compound; space group; case; experimental value; method; remark; V/N [Å3/atom]
Y4As2O3; P-6m2; -; -; MACE-MPA-0+D3(BJ) (machine-learned potential); -; 19.0
NbTa2PS10; Pmm2; P = 0.5 GPa; -; DFT (r2SCAN); doubtful: the cell's symmetry or starting geometry may have kept it from a lower structure; 22.5
tin nitride Sn3N4; I-43d; -; -; DFT-PBEsol; -; 14.6
intermetallic AlW; P3m1; -; -; DFT (r2SCAN); -; 15.7
AlBNAs; P3m1; -; -; rev-vdW-DF2; -; 14.0
fcc Au; -; -; volume 16.88 Å³/atom (293 K, diffraction); DFT-PBE; -; 17.9
ordered Zr0.25Ti0.75Si; Pm; -; -; MACE-MPA-0 (machine-learned potential); -; 15.6
ZrHf2GeO8; C2/m; -; -; DFT-PBEsol; -; 10.4
hexagonal BN; -; +0.5% uniaxial deformation along [1-100]; unstrained BN (P63/mmc): volume 9.04 Å³/atom (diffraction); GFN1-xTB (tight binding); -; 9.2
titanium tantalum niobium nitride TiTa2Nb2N5; R3m; -; -; DFT (r2SCAN); -; 10.5
AlIn2P2As; P3m1; P = 1 GPa; -; MACE-MPA-0 (machine-learned potential); -; 25.1
hafnium tantalum titanium oxide HfTaTiO6; Imm2; -; -; DFT-PBE; -; 10.4
intermetallic ZrNb2; Fmmm; -; -; DFT-PBE; -; 19.6
Au2AsPO8; C2; +1% biaxial strain in the (001) plane; -; DFT-PBE; -; 16.1
barium strontium titanium oxide BaSrTi2O6; Pmm2; +1.6% uniaxial deformation along [001]; -; PET-MAD-S 1.6 (machine-learned potential); -; 12.6
ordered HgSe0.8Te0.2; I-4m2; +2% uniaxial deformation along [001]; -; DFT (LDA); -; 29.3